formula  space group  case  expt.  method  theoretical VBM–CBM gap [eV]
HgTe  Pm-3m  -  HgTe (phase not stated): band gap 0.0 eV (zero-gap material)  PBE  0.00
H2O  C222_1  -  H2O (ice, P63/mmc): optical gap 7.4 eV (ultraviolet absorption edge)  HSE06@PBE  6.96
MoReS3Te  P3m1  -  -  r2SCAN  0.00
Cs2HgS2O6  R-3m  -  -  PBEsol  1.52
lead mercury selenide (Pb2HgSe3)  P-3m1  at 6 GPa  -  LDA  0.00
lanthanum lead hafnium oxide (La2PbHfO6)  R-3  at 1.5 GPa  -  PBEsol  2.25
bismuth lead hafnium oxide (Bi2PbHfO6)  R-3  at 3 GPa  -  PBE0  2.96
TaNSe  P2_1/c  -1.6% uniaxial strain along [010]  -  PBEsol  0.00
NaNbO3  Pna21  -  NaNbO3 (Pbcm): band gap 3.28 eV (approximate)  PBE0@PBE  5.37
TiPd2Te4Se2  P3m1  -  -  LDA  0.00
Hg2ClI  I4mm  -  -  HSE06@PBE  2.51
yttrium tantalum oxide (Y3TaO7)  Cmmm  -  -  HSE06@PBE  5.24
Li16Sb2N8O  R-3  -  -  WC  2.34
yttrium zirconium sulfide (YZrS2)  R-3m  at 3 GPa  -  PBE  0.00
rutile GeO2  P4_2/mnm  -  band gap 4.68 eV (rutile, 10 K, optical absorption)  HSEsol  3.09
TiNF  F-43m  -  -  PBE  1.58